{"formula": "CsB2F7", "sg": "P-1, No. 2", "xc": "r2SCAN0", "E_form [eV atom⁻¹]": -3.3}
{"formula": "FeThI5Br", "sg": "Cc, No. 9", "xc": "r2SCAN+U", "E_form [eV atom⁻¹]": -1.1}
{"formula": "barium hydroxide (Ba(OH)2)", "sg": "P21, No. 4", "measured": "Ba(OH)2 (phase not stated): formation enthalpy = -945 kJ/mol (298 K)", "xc": "r2SCAN+rVV10", "E_form [eV atom⁻¹]": -2.0}
{"formula": "Gd2SBr2", "sg": "R-3m, No. 166", "xc": "r2SCAN+rVV10", "E_form [eV atom⁻¹]": -2.1}
{"formula": "Li2V(PO4)F2", "sg": "Pc", "xc": "r2SCAN+U", "E_form [eV atom⁻¹]": -2.8}
{"formula": "Ca3AsBr3", "sg": "Pm-3m, No. 221", "xc": "r2SCAN", "E_form [eV atom⁻¹]": -2.0}
{"formula": "YRh2", "sg": "Fd-3m", "measured": "formation enthalpy = -196.2 kJ/mol (powder, direct synthesis calorimetry at 1473 K)", "xc": "PBE", "E_form [eV atom⁻¹]": -0.7}
{"formula": "Ca6BiO8", "sg": "Fm-3m", "xc": "r2SCAN", "E_form [eV atom⁻¹]": -2.8}